Computed values

Ba2ZrTaO6 (space group Fm-3m) was studied in AM05, where its mean density of states in a window of roughly ±0.2 eV centred on E_F equals 0.195 states/eV per atom.
Hf2Co (space group I4/mcm, tetragonal) (lattice parameters set to Ta2Co values) was studied in SevenNet-0 (machine-learned potential), where its K_0 equals 208 GPa.
Within PBEsol, Mo4Ru5Ag (space group C2/m, monoclinic) is found to have a volume of 14 A^3/atom.
MoPt5 (space group P-62m, hexagonal) was studied in HSE06, where its mean density of states in a window of roughly ±0.2 eV centred on E_F equals 0.818 states/eV per atom.
Li6H2ClF3 (space group Cm, monoclinic) was studied in PBEsol, where its static dielectric constant κ equals 16.
Mn2AlZn (space group P4/mmm, tetragonal) was studied in SevenNet-0 (machine-learned potential), where its arithmetic mean of the Voigt and Reuss shear moduli equals 27.15 GPa, its VRH Young's modulus equals 74.45 GPa, its elastic stiffness c11 equals 127.5 GPa, its elastic stiffness c12 equals 72.64 GPa, its elastic stiffness c13 equals 94.37 GPa and its elastic stiffness c33 equals 95.48 GPa.
Within HSE06+D3, ScTaS4 (space group P2/m, monoclinic) ((100) biaxial strain, ε_∥ = +2.4%, ε_⊥ = 0) is found to have a calculated VBM–CBM gap of 1.0 eV.
SnGeSe2 (space group Pmn21) was studied in r2SCAN+rVV10, where its longest Sn–X distance (X = first-shell neighbor) equals 2.762 Å.
Within HSE06+D3, CdSbO2F (space group P21/m, monoclinic) (+1% uniaxial deformation along [010]) is found to have an a of 5.366 Å, a lattice parameter b of 3.970 Å, a lattice parameter c of 7.414 Å, a mass density of 6.055 g/cc, a nearest-neighbor distance averaged over all atoms of 2.054 Å and a minimum first-shell coordination distance d_min of O of 1.959 Å.
Within r2SCAN, Fe7Cu (space group Fm-3m) is found to have a spin polarization around the Fermi energy of -68.56 % and a highest spin moment of any atom of 2.872 Bohr magnetons.
Within HSE06, PdAgCu3 (space group C2/c, monoclinic) is found to have a calculated VBM–CBM gap of 0.0 eV.
Ti (space group P6/mmm, hexagonal) (+0.5% uniaxial deformation along [0001]) was studied in TPSS (remark: doubtful: the average over energy may be far from the value at the Fermi level itself, and can even change the other way), where its mean density of states in a window of roughly ±0.2 eV centred on E_F equals 0.972 states/eV per atom.
CaAu4Ag2 (space group I4/mmm, tetragonal) was studied in PET-OMAD-S (machine-learned potential) (remark: without LO-TO splitting), where its top zone-centre optical mode equals 224 cm⁻¹.
Within HSE06, Cu2CdSiS2Se2 (space group C2, monoclinic) is found to have an a of 11.99 Å, a lattice parameter b of 5.605 Å, a lattice parameter c of 5.614 Å, a mass density of 4.838 g/cc, a nearest-neighbor distance averaged over all atoms of 2.278 Å and an angle between the a and c axes of the conventional cell of 117.0 degrees.
Within B1WC, HfSSe (space group C2/m, monoclinic) (1.5 GPa) is found to have a calculated VBM–CBM gap of 1.3 eV.
When ZnTe (P63mc) is measured, the band gap is 2.3 eV (nanostructure, micro-photoluminescence of single nanowires at room temperature). Within HSE06, wurtzite ZnTe (+1% uniaxial deformation along [11-20]) is found to have a calculated VBM–CBM gap of 2.1 eV.
Mg3RuPd2InGa2 (space group Amm2, orthorhombic) was studied in PBEsol, where its lowest optical-branch frequency at the BZ center (negative for an imaginary mode) equals 82.15 cm⁻¹.
Within PBEsol, orthorhombic LaTaO4 is found to have a conduction-band effective mass of 1.47 m₀.
La2NAs (space group P4/mmm, tetragonal) was studied in PBEsol, where its volume equals 24 A^3/atom.
Within evGW0@r2SCAN, ordered Ba0.5Ca0.5TiO3 (space group P4/mmm, tetragonal) is found to have a calculated VBM–CBM gap of 3.6 eV.
Sr4CaZn (space group P4/mmm, tetragonal) (biaxially strained by -2.4% in the (001) plane) was studied in r2SCAN, where its a equals 3.934 Å, its lattice parameter c equals 16.75 Å, its mass density equals 2.920 g/cc, its nearest-neighbor distance averaged over all atoms equals 3.645 Å, its minimum first-shell coordination distance d_min of Ca equals 3.934 Å and its longest Ca–X distance (X = first-shell neighbor) equals 4.155 Å.
Within TPSSh, Sr2ZrPbO6 (space group Pmma) (remark: doubtful: it includes the strain energy of another functional's geometry) is found to have an energy relative to the ordered C2/m structure of 2.414 meV/atom.
Within PET-OMat-S (machine-learned potential), CrMn2Pd (space group Fm-3m) is found to have an E_f of 0.1 eV per atom.
Within SevenNet-0 (machine-learned potential), ordered Cu2Zn0.5Cd0.5AlTe4 (space group Amm2, orthorhombic) (biaxially strained by +0.5% in the (001) plane) is found to have a strain-induced change in total energy of 0.144 meV/atom and an average in-plane stress (tensile positive) of 0.165 GPa.